Relaxed structures from a DFT study of interstitial Mn in ZnSe (F-43m)

They can include metastable forms and reference structures, such as a clean host or a free molecule. Learned potentials proposed many of the starting structures, and made any amorphous part.

A periodic cell (MnSe27Zn27, charge +3, net moment 4 μB), relaxed in HSE06 with forces of up to 0.15 eV/Å left:
55
Lattice="-8.4998 0 8.4998 0 8.4998 8.4998 -8.4998 8.4998 0" pbc="T T T"
Zn -0.13 0.136 0.129
Zn -2.759 2.766 0.101
Zn -5.69 5.689 0.16
Zn -2.73 0.136 2.731
Zn -0.105 2.763 2.755
Zn -5.677 2.866 2.863
Zn -8.493 5.684 2.864
Zn -2.867 5.677 2.868
Zn -5.683 8.494 2.867
Se -4.265 4.248 4.27
Se -7.091 7.076 4.271
Se -9.92 9.921 4.292
Zn -5.679 0.173 5.681
Zn -8.497 2.866 5.681
Zn -2.859 2.864 5.68
Zn -11.199 5.688 5.667
Zn -5.678 5.679 5.681
Zn -0.162 5.686 5.691
Zn -8.493 8.496 5.678
Zn -2.864 8.494 5.684
Zn -5.679 11.204 5.678
Se -7.09 4.25 7.093
Se -9.912 7.099 7.116
Se -4.265 7.075 7.095
Se -12.74 9.937 7.12
Se -7.11 9.899 7.114
Se -9.943 12.731 7.119
Zn -5.683 2.864 8.499
Zn -8.493 5.676 8.493
Zn -2.86 5.684 8.498
Zn -11.336 8.523 8.523
Zn -5.675 8.495 8.495
Zn -8.518 11.339 8.522
Se -9.93 4.282 9.931
Se -12.742 7.101 9.948
Se -7.114 7.1 9.914
Se -15.568 9.919 9.94
Se -9.931 9.918 9.93
Se -4.291 9.922 9.924
Se -12.74 12.73 9.913
Se -7.113 12.733 9.946
Se -9.926 15.56 9.932
Zn -5.667 5.685 11.196
Zn -8.523 8.524 11.335
Zn -11.338 11.341 11.341
Se -9.944 7.101 12.743
Se -12.744 9.897 12.747
Se -7.117 9.935 12.742
Se -15.62 12.722 12.739
Se -9.912 12.733 12.745
Se -12.731 15.62 12.731
Mn -14.182 14.196 14.178
Se -9.936 9.922 15.568
Se -12.738 12.723 15.622
Se -15.627 15.619 15.629

A periodic cell (MnSe27Zn27, charge +2, net moment 5 μB), relaxed in DD-RSH-CAM:
55
Lattice="-8.4998 0 8.4998 0 8.4998 8.4998 -8.4998 8.4998 0" pbc="T T T"
Zn -0.096 0.098 0.097
Zn -2.751 2.75 0.087
Zn -5.672 5.673 0.168
Zn -2.74 0.099 2.741
Zn -0.087 2.749 2.75
Zn -5.664 2.854 2.854
Zn -8.483 5.67 2.855
Zn -2.855 5.661 2.856
Zn -5.673 8.479 2.859
Se -4.254 4.247 4.259
Se -7.079 7.07 4.26
Se -9.913 9.911 4.284
Zn -5.668 0.173 5.668
Zn -8.485 2.854 5.672
Zn -2.851 2.852 5.667
Zn -11.171 5.674 5.666
Zn -5.668 5.662 5.67
Zn -0.167 5.673 5.672
Zn -8.479 8.48 5.666
Zn -2.857 8.48 5.673
Zn -5.67 11.174 5.669
Se -7.08 4.246 7.082
Se -9.897 7.103 7.112
Se -4.255 7.07 7.081
Se -12.725 9.932 7.113
Se -7.106 9.894 7.109
Se -9.933 12.724 7.108
Zn -5.672 2.853 8.485
Zn -8.482 5.661 8.482
Zn -2.853 5.67 8.485
Zn -11.323 8.512 8.514
Zn -5.663 8.48 8.479
Zn -8.51 11.325 8.511
Se -9.918 4.274 9.92
Se -12.725 7.103 9.941
Se -7.11 7.105 9.898
Se -15.553 9.911 9.924
Se -9.918 9.916 9.919
Se -4.282 9.912 9.916
Se -12.729 12.723 9.904
Se -7.105 12.723 9.937
Se -9.917 15.55 9.921
Zn -5.666 5.674 11.169
Zn -8.514 8.513 11.323
Zn -11.326 11.325 11.326
Se -9.938 7.104 12.727
Se -12.729 9.895 12.731
Se -7.11 9.933 12.726
Se -15.61 12.718 12.725
Se -9.902 12.724 12.732
Se -12.725 15.605 12.727
Mn -14.167 14.167 14.169
Se -9.921 9.912 15.555
Se -12.722 12.717 15.615
Se -15.609 15.606 15.612

A periodic cell (MnSe27Zn27, charge +1, net moment 4 μB), relaxed in DD-RSH-CAM:
55
Lattice="-8.4998 0 8.4998 0 8.4998 8.4998 -8.4998 8.4998 0" pbc="T T T"
Zn -0.036 2.823 2.809
Zn -8.501 5.718 2.846
Se -4.317 4.328 4.189
Se -7.106 7.146 4.245
Se -9.939 9.906 4.229
Zn -2.896 2.895 5.474
Zn -5.704 5.722 5.643
Zn -11.362 5.669 5.702
Zn -8.532 8.527 5.675
Zn -2.845 8.505 5.678
Zn -5.67 11.318 5.681
Se -13.01 10.1 6.837
Se -7.166 4.332 7.026
Se -9.922 7.07 7.063
Se -4.269 7.084 7.079
Se -7.09 9.906 7.091
Se -9.951 12.689 7.096
Zn -5.876 2.901 8.447
Zn -14.15 5.668 8.488
Zn -8.559 5.674 8.501
Zn -2.852 5.722 8.498
Zn -11.354 8.384 8.497
Zn -5.672 8.505 8.505
Zn -0.031 8.504 8.486
Mn -11.355 10.877 8.494
Zn -2.854 11.327 8.497
Zn -8.335 11.397 8.544
Se -9.94 4.237 9.908
Se -7.08 7.044 9.898
Se -12.788 7.068 9.926
Se -15.616 9.908 9.906
Se -4.27 9.915 9.916
Se -12.754 12.688 9.898
Se -9.931 15.587 9.916
Se -7.038 12.825 9.963
Se -9.701 10.087 10.148
Zn -11.348 5.672 11.29
Zn -14.175 8.526 11.316
Zn -2.861 8.503 11.316
Zn -5.683 11.321 11.333
Zn -5.719 5.652 11.359
Zn -8.436 8.379 11.414
Zn -11.304 11.397 11.516
Se -15.601 12.698 12.748
Se -12.755 15.539 12.723
Se -9.952 7.043 12.77
Se -12.761 9.906 12.758
Se -7.098 9.903 12.752
Se -9.886 12.829 12.811
Zn -8.491 5.65 14.129
Zn -5.766 8.372 14.084
Zn -8.52 11.321 14.164
Se -9.933 9.915 15.58
Se -12.766 12.733 15.584
Se -15.627 15.537 15.594

A periodic cell (MnSe27Zn27, net moment 3 μB), relaxed in DD-RSH-CAM:
55
Lattice="-8.4998 0 8.4998 0 8.4998 8.4998 -8.4998 8.4998 0" pbc="T T T"
Zn -0.053 2.817 2.843
Zn -8.454 5.688 2.888
Se -4.301 4.337 4.15
Se -9.901 9.854 4.235
Se -7.027 7.083 4.292
Zn -2.855 2.878 5.398
Zn -8.396 2.796 5.745
Zn -11.304 5.615 5.706
Zn -5.688 5.617 5.728
Zn -0.019 5.639 5.654
Zn -8.494 8.47 5.683
Zn -2.842 8.503 5.661
Zn -5.685 11.301 5.688
Se -12.959 10.067 6.627
Se -9.854 6.995 7.077
Se -4.251 7.083 7.083
Se -7.094 9.888 7.113
Se -9.973 12.682 7.087
Se -6.974 4.148 7.2
Zn -11.383 8.413 8.315
Zn -8.463 5.567 8.481
Zn -2.813 5.75 8.514
Zn -5.665 8.477 8.521
Zn -0.027 8.471 8.49
Mn -11.543 10.874 8.525
Zn -2.836 11.3 8.511
Zn -8.405 11.371 8.54
Zn -5.651 14.139 8.498
Zn -14.125 11.092 8.68
Se -12.77 7.1 9.849
Se -9.933 4.231 9.914
Se -7.1 7.035 9.908
Se -4.247 9.877 9.935
Se -9.879 15.561 9.946
Se -15.697 9.831 9.995
Se -12.648 12.829 9.993
Se -7.046 12.777 9.95
Se -9.778 10.084 10.113
Zn -11.366 5.705 11.239
Zn -14.139 8.508 11.307
Zn -5.682 11.288 11.348
Zn -11.34 16.953 11.338
Zn -5.717 5.655 11.359
Zn -8.506 8.402 11.358
Zn -11.278 11.431 11.526
Se -7.11 9.85 12.725
Se -12.719 15.476 12.741
Se -9.958 7.032 12.751
Se -12.752 9.92 12.757
Se -15.609 12.702 12.762
Se -9.793 12.767 12.871
Zn -5.735 8.33 14.058
Se -9.919 9.891 15.582
Se -12.753 12.704 15.589
Se -15.611 15.521 15.587

A periodic cell (MnSe27Zn27, charge +3, net moment 2 μB), relaxed in DD-RSH-CAM:
55
Lattice="-8.4998 0 8.4998 0 8.4998 8.4998 -8.4998 8.4998 0" pbc="T T T"
Zn -0.087 0.094 0.091
Zn -2.769 2.777 0.069
Zn -5.684 5.679 0.159
Zn -2.745 0.094 2.751
Zn -5.666 2.85 2.849
Zn -0.069 2.776 2.769
Zn -8.487 5.674 2.851
Zn -2.856 5.665 2.854
Zn -5.674 8.489 2.855
Se -4.256 4.237 4.258
Se -7.079 7.064 4.258
Se -9.907 9.913 4.279
Zn -5.668 0.167 5.668
Zn -2.849 2.849 5.668
Zn -8.489 2.85 5.672
Zn -11.179 5.678 5.653
Zn -5.667 5.668 5.671
Zn -0.17 5.676 5.684
Zn -8.482 8.488 5.664
Zn -2.852 8.489 5.678
Zn -5.668 11.184 5.669
Se -7.079 4.237 7.082
Se -9.898 7.093 7.105
Se -4.254 7.064 7.085
Se -12.726 9.924 7.11
Se -7.101 9.887 7.107
Se -9.937 12.715 7.112
Zn -5.671 2.848 8.488
Zn -8.485 5.664 8.481
Zn -2.846 5.675 8.491
Zn -11.326 8.51 8.512
Zn -5.66 8.489 8.486
Zn -8.508 11.327 8.513
Se -9.917 4.268 9.921
Se -12.732 7.092 9.941
Se -7.106 7.093 9.895
Se -15.56 9.913 9.93
Se -9.919 9.903 9.918
Se -4.273 9.912 9.913
Se -12.726 12.715 9.898
Se -7.105 12.718 9.938
Se -9.915 15.554 9.922
Zn -5.654 5.676 11.168
Zn -8.511 8.511 11.324
Zn -11.326 11.327 11.328
Se -9.94 7.095 12.73
Se -12.73 9.887 12.736
Se -7.11 9.925 12.727
Se -15.591 12.738 12.747
Se -9.9 12.717 12.731
Se -12.731 15.598 12.726
Mn -14.17 14.183 14.167
Se -9.925 9.913 15.563
Se -12.737 12.727 15.6
Se -15.61 15.598 15.606

A periodic cell (MnSe27Zn27, charge -1, net moment 2 μB), relaxed in DD-RSH-CAM:
55
Lattice="-8.4998 0 8.4998 0 8.4998 8.4998 -8.4998 8.4998 0" pbc="T T T"
Zn -2.795 2.776 0.036
Zn -5.706 5.712 0.148
Zn -2.769 0.029 2.784
Zn -0.034 2.77 2.801
Zn -8.467 5.664 2.824
Zn -5.65 8.495 2.844
Se -4.243 4.241 4.245
Se -7.077 7.084 4.247
Se -9.905 9.891 4.258
Zn -5.64 11.221 5.647
Zn -5.676 0.111 5.679
Zn -8.485 2.846 5.65
Zn -5.662 5.669 5.663
Zn -0.138 5.704 5.7
Zn -8.502 8.477 5.688
Zn -2.844 8.495 5.651
Zn -11.327 11.324 5.656
Se -7.076 4.245 7.081
Se -9.917 7.046 7.065
Se -4.244 7.082 7.082
Se -12.733 9.926 7.105
Se -7.088 9.876 7.095
Se -9.932 12.722 7.104
Zn -8.482 0.012 8.477
Zn -5.651 2.843 8.488
Zn -8.5 5.673 8.501
Zn -2.822 5.665 8.475
Zn -11.309 8.479 8.481
Zn -5.681 8.479 8.509
Zn -8.493 11.311 8.495
Se -12.689 12.716 9.831
Se -9.903 4.223 9.911
Se -7.062 7.046 9.917
Se -12.728 7.114 9.947
Se -15.561 9.902 9.907
Se -9.909 9.894 9.909
Se -4.244 9.888 9.912
Se -7.099 12.719 9.937
Se -9.881 15.574 9.888
Zn -11.318 5.656 11.321
Zn -8.48 8.481 11.308
Zn -5.652 11.319 11.327
Zn -11.343 11.354 11.342
Zn -14.093 14.098 11.268
Se -9.941 7.114 12.732
Se -12.703 9.852 12.703
Se -7.103 9.925 12.736
Se -9.824 12.712 12.682
Se -15.884 12.817 12.723
Se -12.755 15.82 12.739
Mn -13.749 13.66 13.768
Zn -11.259 14.096 14.087
Se -9.907 9.907 15.558
Se -15.561 15.561 15.562
Se -12.726 12.827 15.905

A periodic cell (MnSe27Zn27, charge +3, net moment 4 μB), relaxed in DD-RSH-CAM:
55
Lattice="-8.4998 0 8.4998 0 8.4998 8.4998 -8.4998 8.4998 0" pbc="T T T"
Zn -0.104 0.108 0.105
Zn -2.772 2.776 0.088
Zn -5.692 5.687 0.178
Zn -2.754 0.108 2.756
Zn -0.09 2.774 2.77
Zn -5.675 2.864 2.861
Zn -8.498 5.686 2.861
Zn -2.865 5.676 2.866
Zn -5.686 8.5 2.865
Se -4.265 4.25 4.27
Se -7.09 7.076 4.269
Se -9.922 9.922 4.289
Zn -5.68 0.188 5.679
Zn -8.499 2.864 5.683
Zn -2.858 2.862 5.679
Zn -11.18 5.688 5.666
Zn -5.678 5.681 5.682
Zn -0.18 5.686 5.692
Zn -8.494 8.5 5.674
Zn -2.864 8.5 5.687
Zn -5.68 11.191 5.679
Se -7.091 4.249 7.094
Se -9.907 7.106 7.118
Se -4.264 7.075 7.095
Se -12.736 9.938 7.124
Se -7.114 9.897 7.118
Se -9.946 12.728 7.122
Zn -5.682 2.862 8.501
Zn -8.494 5.676 8.494
Zn -2.857 5.684 8.502
Zn -11.336 8.523 8.524
Zn -5.671 8.5 8.495
Zn -8.519 11.339 8.523
Se -9.929 4.278 9.93
Se -7.117 7.106 9.907
Se -15.571 9.922 9.937
Se -9.928 9.914 9.93
Se -4.286 9.922 9.925
Se -12.737 12.727 9.912
Se -9.928 15.565 9.932
Se -12.741 7.105 9.953
Se -7.118 12.728 9.951
Zn -5.667 5.686 11.178
Zn -8.523 8.523 11.336
Zn -11.337 11.338 11.338
Se -9.951 7.106 12.742
Se -12.742 9.897 12.744
Se -7.122 9.94 12.736
Se -15.619 12.729 12.738
Se -9.91 12.728 12.739
Se -12.734 15.619 12.734
Mn -14.18 14.189 14.179
Se -9.934 9.923 15.573
Se -12.737 12.729 15.621
Se -15.624 15.619 15.625

A periodic cell (MnSe27Zn27, charge +2, net moment 5 μB), relaxed in HSE06:
55
Lattice="-8.4998 0 8.4998 0 8.4998 8.4998 -8.4998 8.4998 0" pbc="T T T"
Zn -8.492 5.681 2.84
Zn -5.676 8.497 2.837
Se -4.273 4.27 4.229
Se -7.084 7.086 4.247
Se -9.9 9.897 4.231
Zn -2.841 2.834 5.508
Zn -5.678 5.681 5.653
Zn -8.495 8.497 5.656
Se -7.101 4.269 7.058
Se -9.901 7.068 7.063
Se -4.273 7.101 7.057
Se -12.774 9.89 7.056
Se -7.068 9.897 7.063
Se -9.905 12.762 7.068
Zn -11.335 2.842 8.495
Zn -5.822 2.835 8.491
Zn -8.522 5.651 8.498
Zn -2.837 5.827 8.496
Zn -11.335 8.351 8.497
Zn -5.649 8.524 8.501
Mn -11.334 11.328 8.498
Zn -8.349 11.333 8.502
Se -9.92 4.246 9.909
Se -12.767 7.067 9.931
Se -7.086 7.079 9.885
Se -15.599 9.897 9.931
Se -9.891 9.889 9.94
Se -4.245 9.922 9.907
Se -12.763 12.763 9.927
Se -7.068 12.768 9.935
Se -9.896 15.599 9.936
Zn -8.519 2.841 11.312
Zn -11.331 5.65 11.309
Zn -2.841 8.523 11.31
Zn -5.647 11.333 11.308
Zn -5.753 5.756 11.414
Zn -8.405 8.405 11.427
Zn -11.331 11.334 11.484
Se -9.945 7.079 12.745
Se -7.085 9.948 12.747
Se -15.583 12.728 12.748
Se -12.722 15.577 12.749
Se -12.768 9.896 12.763
Se -9.896 12.768 12.763
Zn -8.42 5.753 14.081
Zn -5.765 8.406 14.066
Zn -11.329 8.524 14.182
Zn -14.15 11.341 14.181
Zn -8.523 11.333 14.184
Zn -11.337 14.149 14.184
Se -9.922 9.922 15.586
Se -12.748 12.746 15.584
Se -15.582 15.577 15.607
Zn -8.52 8.522 16.992
Zn -14.148 14.15 16.994

A periodic cell (MnSe27Zn27, charge +2, net moment 5 μB), relaxed in DD-RSH-CAM:
55
Lattice="-8.4998 0 8.4998 0 8.4998 8.4998 -8.4998 8.4998 0" pbc="T T T"
Zn -2.83 2.836 0.005
Zn -2.836 0.018 2.819
Zn -5.646 2.83 2.816
Zn -8.489 5.677 2.844
Zn -5.669 8.499 2.841
Se -4.27 4.272 4.231
Se -7.08 7.087 4.248
Se -9.894 9.895 4.236
Zn -2.832 2.839 5.499
Zn -8.516 2.829 5.687
Zn -11.336 5.652 5.688
Zn -5.676 5.681 5.657
Zn -8.489 8.496 5.661
Se -7.1 4.271 7.062
Se -9.895 7.066 7.068
Se -4.271 7.102 7.061
Se -12.779 9.883 7.05
Se -7.063 9.896 7.067
Se -9.889 12.775 7.059
Zn -8.513 0.02 8.495
Zn -5.829 2.835 8.496
Zn -14.144 5.652 8.495
Zn -8.515 5.654 8.508
Zn -2.827 5.841 8.496
Zn -11.335 8.343 8.496
Zn -5.649 8.52 8.508
Mn -11.33 11.332 8.497
Zn -8.333 11.343 8.497
Se -9.915 4.245 9.917
Se -12.765 7.065 9.937
Se -7.081 7.08 9.895
Se -15.597 9.895 9.937
Se -9.883 9.887 9.946
Se -4.243 9.917 9.917
Se -12.767 12.771 9.937
Se -7.06 12.77 9.94
Se -9.888 15.601 9.942
Zn -8.511 2.842 11.319
Zn -11.325 5.654 11.315
Zn -5.745 5.751 11.415
Zn -8.415 8.421 11.416
Zn -11.331 11.339 11.496
Se -9.939 7.081 12.749
Se -12.764 9.896 12.77
Se -7.081 9.943 12.751
Se -15.578 12.726 12.753
Se -9.892 12.769 12.772
Se -12.72 15.578 12.754
Zn -8.408 5.76 14.077
Zn -5.756 8.411 14.074
Zn -11.323 8.521 14.184
Zn -14.146 11.342 14.185
Se -9.918 9.919 15.591
Se -12.741 12.742 15.591
Se -15.577 15.579 15.612
